Simulation summary

At the GAM level, molybdenum hemicarbide (R-3m) shows a softest optical mode frequency at q = 0 (negative if unstable) of 171.7 cm-1. According to SevenNet-l3i5 (machine-learned potential), CoBi2O6 (P-31m) (+1.6% uniaxial strain along [0001]) has an average volume per atom of 13.5 Å^3/atom. According to DFT (PBEsol), ordered CdS<sub>0.75</sub>Te<sub>0.25</sub> (P3m1) (remark: doubtful) has a lattice thermal conductivity perpendicular to the c axis at room temperature of 4.210 W/mK. According to r2SCAN meta-GGA, Ga<sub>2</sub>NAs (P-4m2) (using the Ga<sub>2</sub>NP cell parameters) has a theoretical E<sub>g</sub>^dir of 0.352 eV. According to MN12-L, magnesium metagermanate (C2/m) (remark: doubtful) has a m<sub>h</sub>* (harmonic average over directions) of 1.151 m₀. According to GW (G₀W₀@r2SCAN), In3GaSe4 (R3m) has a theoretical E<sub>g</sub>^dir of 1.295 eV. According to r2SCAN meta-GGA, KNaIn<sub>2</sub>I<sub>4</sub> (P2/m) has an average volume per atom of 41.3 Å^3/atom. According to r2SCAN meta-GGA, indium sulphide (C2/m) (remark: without LO-TO splitting) has a highest-frequency Γ mode without LO–TO splitting of 311 cm-1. Experimentally, In2S3 (tetragonal defect spinel, I41/amd) has a highest zone-centre phonon of 367 cm⁻¹ (Raman scattering). According to r2SCAN meta-GGA, LaPt<sub>2</sub>Al<sub>2</sub> (P4/mmm) has a bulk resistivity at room temperature of 24.1 micro-ohm cm. At the PET-OMAD-S (machine-learned potential) level, Ba2Ge (Fm-3m) shows a K<sub>0</sub> of 22 GPa. According to MEAM (force field), L10 CoPt (uniaxially strained by +2.4% along [110]) has an average volume per atom of 13.6 Å^3/atom. Experiment gives unstrained CoPt (P4/mmm) a volume of 13.34 Å³/atom (diffraction). At the AM05 level, double perovskite Ba<sub>2</sub>ScTaO<sub>6</sub> (Fm-3m) shows an average volume per atom of 13.8 Å^3/atom. According to HSE06 hybrid DFT, Ni2Si (Pmmn) has a theoretical bandgap of 0.00 eV. Measurements on Ni2Si (Pnma) find a band gap of 0 eV (metallic, no gap). According to r2SCAN+D4, α-elemental boron (R-3m) ((0001) plane strained biaxially by -1.2%) has an average volume per atom of 7.0 Å^3/atom. When unstrained B (R-3m) is measured, the volume is 7.32 Å³/atom (diffraction). According to PET-OMat-S (machine-learned potential), BaAgSn (Imm2) has a softest optical mode frequency at q = 0 (negative if unstable) of 47.22 cm-1. According to HSE06 hybrid DFT, Pb<sub>4</sub>CdS<sub>3</sub>Se<sub>2</sub> (I4mm) has an effective mass of electrons of 0.21 m₀. At the GW (G₀W₀@r2SCAN) level, Co<sub>4</sub>P<sub>4</sub>SeS<sub>3</sub> (R3) shows a theoretical E<sub>g</sub>^dir of 1.969 eV. According to r2SCAN meta-GGA, Ta3W2Mo (P4/mmm) (remark: without LO-TO splitting) has a highest-frequency Γ mode without LO–TO splitting of 228 cm-1. According to SevenNet-l3i5 (machine-learned potential), Ta4NbN5 (P-6m2) has a K<sub>0</sub> of 332 GPa. At the DFT (PBEsol) level, VCu4 (C2/m) (remark: not the ground state) shows a net magnetization of 0.00 μ_B/atom. According to DFT-LDA, ordered Ga<sub>0.5</sub>Al<sub>0.5</sub>N (P3m1) has an average volume per atom of 10.9 Å^3/atom. At the HSE06+D3(BJ) level, ordered Zr<sub>0.5</sub>Ti<sub>0.5</sub>Te<sub>2</sub> (P2/m) (-3% [001] uniaxial strain, lateral dimensions fixed) shows a softest optical mode frequency at q = 0 (negative if unstable) of 76.07 cm-1. At the DFT (PBEsol) level, MgCdSi2P4 (I-4) shows an effective mass of electrons of 0.41 m₀. According to PET-OMat-S (machine-learned potential), BaMgPtGe<sub>2</sub> (I-4m2) (remark: without LO-TO splitting) has a highest-frequency Γ mode without LO–TO splitting of 262 cm-1. At the r2SCAN meta-GGA level, Au2Cu2SnSb (I4mm) (-2% biaxial strain in the (001) plane) shows a DOS within ~0.2 eV of E<sub>F</sub> of 0.310 states/eV per atom, a total energy per atom referenced to zero strain of 3.001 meV per atom and a half-trace of the in-plane stress tensor (compression negative) of -1.461 GPa. According to PET-OMAD-S (machine-learned potential), PdAuZn (I4mm) (remark: without LO-TO splitting) has a highest-frequency Γ mode without LO–TO splitting of 201 cm-1. According to DFT (PBEsol), lithium tetrathioantimonate (P-43m) (+1% biaxial (001) strain at constant perpendicular cell length) has a softest optical mode frequency at q = 0 (negative if unstable) of 114.2 cm-1. At the HSE06 hybrid DFT level, HfNbCAl (P6<sub>3</sub>mc) shows a theoretical bandgap of 0.00 eV. At the r2SCAN meta-GGA level, Li2LuYSe4 (P2/m) (on the lattice of Li2LaYSe4) shows a mean NN distance of 2.885 Å and a mean distance d<sub>avg</sub> of the 6 nearest atoms from the Lu site of 2.862 Å. At the HISS+SOC level, SrRhSi (P4/nmm) (on the lattice of SrCoSi) shows a DOS within ~0.2 eV of E<sub>F</sub> of 0.386 states/eV per atom. According to optPBE-vdW, MgRh<sub>2</sub>Si (P4/mmm) has a formation energy of -0.70 eV per atom. At the r2SCAN+rVV10 level, dicobalt silicide (Fm-3m) ((001) plane strained biaxially by -1%) shows a DOS within ~0.2 eV of E<sub>F</sub> of 1.219 states/eV per atom, a ⟨v<sub>F</sub>⟩ of 3.262 10⁵ m/s, a spin polarization ratio near the Fermi energy of -54.26 %, a highest spin moment of any atom of 0.407 μ_B, a total energy per atom referenced to zero strain of 2.022 meV per atom and a half-trace of the in-plane stress tensor (compression negative) of -2.926 GPa.